DFT results

rev-vdW-DF2 gives a two-dimensional crystal of MoSSe in P3m1 (1 layer thick) (remark: doubtful: it includes the strain energy of another functional's geometry) an enthalpy of formation of -0.78 eV per atom. rev-vdW-DF2 predicts that a neutral Mo vacancy in WMoSe4 in P-3m1 (36-atom cell, from the pure elements) has a defect formation enthalpy ΔHf of 5.22 eV. DFT-PBEsol gives Sb4Se2STe3 in Cm an average S nearest-neighbor distance of 2.620 angstrom and an average Se nearest-neighbor distance of 2.678 angstrom. MS2 gives a (110) slab of Si3Ge2C3 in Fmm2 (11.9 Å slab) a vacuum work function of 4.86 eV. DFT-r2SCAN gives a (001) slab of FeAgAs in P4/nmm (6.0 Å slab) (remark: doubtful: it includes the strain energy of another functional's geometry) a surface energy per unit area of 0.82 J/m2. SevenNet-0 (machine-learned potential) gives a (001) slab of cubic NbC (8.9 Å slab) a surface energy per unit area of 1.44 J/m2. When NbC (Fm-3m) is measured, the mean surface energy is 2.35 J/m². DFT-PBE predicts that a neutral native cesium interstitial in Rb3CsH4 in Pm-3m (32-site supercell, all Δμ = 0 relative to the elemental phases) (remark: doubtful: it includes the strain energy of another functional's geometry) has a defect formation enthalpy ΔHf of 2.40 eV. DFT-PBE predicts that a (110) slab of Hf2CN in P4/mmm (6.8 Å slab) has an electronic density of states near the Fermi level (within about 0.2 eV) of 0.234 states/eV per atom. HSE03 gives PbSnSi2Ge4 in I-4 a calculated E_gap of 0.34 eV. DFT-PBE gives a neutral Se-on-S antisite (site 1 of 3) in Nb2S3Se in P3m1 (24-atom cell, from the pure elements) (remark: doubtful: it includes the strain energy of another functional's geometry) a defect formation enthalpy ΔHf of 0.42 eV. DFT-PBE predicts that a substitutional carbon impurity at the nitrogen site (next to 2 Hf and 4 Sc) in Sc3HfN4 in Pm-3m (1 out of 16) has a substitution energy of 2.21 eV. DFT (LDA) gives alpha-Sn in Fd-3m (remark: doubtful) an electronic density of states near the Fermi level (within about 0.2 eV) of 0.107 states/eV per atom. DFT-PBE gives a (001) film of SiO2 (about 9 Å thick, with S for the outermost O) an E_vac − E_VBM of 7.07 eV. vdW-DF-C09 predicts that AgIn in C2/m has an atomic volume of 20.4 Å3/atom. DFT-r2SCAN predicts that a (100) slab of tetragonal WMgSr2O6 (11.0 Å slab) has a calculated minimum direct energy gap of 2.166 eV. When bulk WMgSr2O6 (I4/m) is measured, the optical gap is 3.6 eV (at room temperature, from the onset of optical absorption). rev-vdW-DF2 predicts that a two-dimensional crystal of 3R graphite (C) (4-layer-thick film) has an average nearest-neighbor distance of 1.423 angstrom. MACE-MPA-0 (machine-learned potential) gives Cu2CeSiGe in I4mm an enthalpy of formation of -0.54 eV per atom. DFT-PBE predicts that a substitutional tantalum impurity at the zirconium site (site 2 of 2) in Zr3HfO8 in Pmm2 (1 out of 6) has a total spin magnetic moment of the cell of 0.916 Bohr magnetons and a highest spin moment of any atom of 0.608 Bohr magnetons. PBE+D3(BJ) gives a substitutional arsenic impurity at the sulfur site (next to 3 Mo) in MoW3S2Se6 in P3m1 (1 out of 6) a substitution energy of 1.82 eV. DFT-PBE gives Ga3Al5PAs7 in Cm a hole effective mass mh* harmonically averaged over directions of 0.181 m_0 and an E_mix (ref. Ga8PAs7 and Al8PAs7, both Cm) of 4.054 meV per atom. DFT-PBE predicts that Zn2Cd4Se3Te3 in Cm has an enthalpy of formation of -0.53 eV per atom. DFT-PBEsol predicts that Zn5Cd3S4Se4 in P1 has a cell length a of 3.989 angstrom, a b of 6.955 angstrom and a unit-cell parameter c of 13.74 angstrom. DFT-r2SCAN predicts that a (001) slab of FeSi-type GaPt (5.0 Å slab) (remark: doubtful: it includes the strain energy of another functional's geometry) has a surface energy per unit area of 1.12 J/m2. DFT-PBE gives the (10-10) surface of HfZrC2 in R-3m (3.8 Å film) (remark: doubtful: it includes the strain energy of another functional's geometry) a surface energy per unit area of 2.76 J/m2. PET-OMAD-S (machine-learned potential) predicts that NbTa2Te6 in Cm has an atomic volume of 25.4 Å3/atom. DFT-PBEsol gives the (110) surface of zinc-blende GaN in F-43m (8.0 Å film) a surface energy per unit area of 1.95 J/m2. vdW-DF-C09 gives Sb3GaS4Te2 in Cm an enthalpy of formation of -0.42 eV per atom. PET-OMAD-S (machine-learned potential) gives a (11-20) slab of GaLiSe2 in R3m (10.1 Å slab) a surface energy per unit area of 0.26 J/m2. DFT-PBEsol predicts that a (11-20) slab of Cd4As2S in P3m1 (6.7 Å slab) has a surface energy per unit area of 0.26 J/m2. PBE0@PBE gives a substitutional gallium impurity at the aluminum site in Al2AsP in P-4m2 (1 out of 16) a calculated largest gap near EF of 2.542 eV and a calculated energy gap between occupied and unoccupied states of 2.542 eV. DFT-PBE gives a substitutional zinc impurity at the indium site (next to 6 Sb) in InSb in Cmcm (1 out of 12) an electronic density of states near the Fermi level (within about 0.4 eV) of 0.405 states/eV per atom. DFT (LDA) gives a neutral vacancy on the tellurium sublattice (next to 3 Sb) in a sheet of Bi2Sb2Se3Te3 (20-site supercell, all Δμ = 0 relative to the elemental phases) (remark: doubtful: it includes the strain energy of another functional's geometry) a defect formation enthalpy ΔHf of 1.20 eV.